First-principles data

| formula | space group | case | observed | theory | remark | volume [Å³ per atom] |
|---|---|---|---|---|---|---|
| PbTiO3 | R3m | - | PbTiO3 (P4mm): volume = 12.67 Å³/atom (158 K, diffraction) | DFT-PBEsol | - | 12.3 |
| Co2PtPd | Cmmm | uniaxial [001] strain of -1% | - | DFT-PBE | - | 13.3 |
| orthorhombic MgSiN2 | - | - | - | DFT (LDA) | - | 10.4 |
| ordered SnS0.5Se0.5 | P2_1/c | - | - | PET-MAD-S 1.6 (machine-learned potential) | doubtful: it relaxed to a cell whose proportions differ from the given one's by over 8% | 26.8 |